Calculated properties

SrMg₄O₅ (C2/m, No. 12) ((001) biaxial strain, ε = +3%) was studied in DFT-r2SCAN, where its longest distance from Sr to its first shell of neighbours equals 2.469 Å and its strain normal to the (001) plane equals -4.175 %.
A15 V3Sn (Pm-3n) (-3.6% uniaxial strain along [111]) was studied in BEEF-vdW, where its density of states within about 0.2 eV of the Fermi level equals 1.435 states/eV per atom, its energy relative to the unstrained cell equals 1.087 meV/atom and its uniaxial stress, positive in tension equals -1.878 GPa.
Within MN15, wurtzite MgSe (uniaxial strain ∥ [112̄0]: -1.5%) is found to have a volume of 26.4 Å³ per atom.
Within rev-vdW-DF2, CClN (Pmmn, No. 59) is found to have a mean electron effective mass of 0.94 electron masses.
ScHf₂Fe₉ (R3̄m, No. 166) (uniaxial strain ∥ [0001]: -3%) was studied in DFT-PBEsol, where its net magnetic moment equals 1.04 μB per atom.
Within TM, Y3InN2 (P63/mmc) (at 16 GPa) is found to have a theoretical band gap of 0.00 eV.
Y2AuCu (Fm-3m) was studied in DFT-HSE06 (remark: doubtful: it includes the strain energy of another functional's geometry), where its formation energy equals -0.58 eV per atom.
wolframite NiWO₄ ((010) biaxial strain, ε = +2%) was studied in DFT-r2SCAN, where its onset of strong absorption (10 per μm) equals 3.025 eV, its reflectance at 589 nm equals 22.93 %, its refractive index at 589 nm equals 2.836, its extinction coefficient at 589 nm equals 0.064, its refractive index at 193 nm equals 1.642 and its extinction coefficient at 193 nm equals 1.199.
Ba₄Sn₂Bi₅ (P2/m, No. 10) was studied in DFT-r2SCAN, where its density of states within about 0.4 eV of the Fermi level equals 0.450 states/eV per atom.
Rb₂CaSnTe₄ (I4̄2m, No. 121) was studied in DFT-HSE06, where its mean electron effective mass equals 0.45 electron masses.
MgNa₂SnS₄ (I4̄, No. 82) (at the lattice parameters of MgNa₂SnSe₄) was studied in PET-OMat-S (machine-learned potential) (remark: doubtful: it relaxed to a cell whose proportions differ from the given one's by over 8%), where its elastic constant C44 equals 15.86 GPa, its Poisson's ratio (Hill average) equals 0.190, its longitudinal speed of sound in a polycrystal equals 3.822 km/s, its transverse speed of sound in a polycrystal equals 2.366 km/s and its elastic Debye temperature equals 247.7 K.
GaSc₃N₃As (P3m1, No. 156) was studied in DFT-PBEsol, where its volume equals 15.9 Å³ per atom.
Within HSE06+D3(BJ), C₁₄H₈CuAs₆O₂ (P1̄, No. 2) (3 GPa) is found to have a theoretical band gap of 0.00 eV.
Within PET-OMat-S (machine-learned potential), Pd₆Se (R3̄m, No. 166) is found to have a shear modulus (Hill average) of 18.09 GPa, a Young's modulus (Hill average) of 52.17 GPa, an elastic constant C11 of 203.5 GPa, an elastic constant C12 of 141.9 GPa, an elastic constant C13 of 101.7 GPa and an elastic constant C33 of 245.5 GPa.
Within DFT-r2SCAN, Ag2GeS3 (Cmc21) (-2.4% uniaxial strain along [010]) is found to have a volume of 22.2 Å³ per atom. In experiments on unstrained Ag2GeS3 (Cmc21), the volume is 22.06 Å³/atom (diffraction).
Ta₅Mo (Cmmm, No. 65) (16 GPa) was studied in DFT-PBEsol, where its theoretical band gap equals 0.00 eV.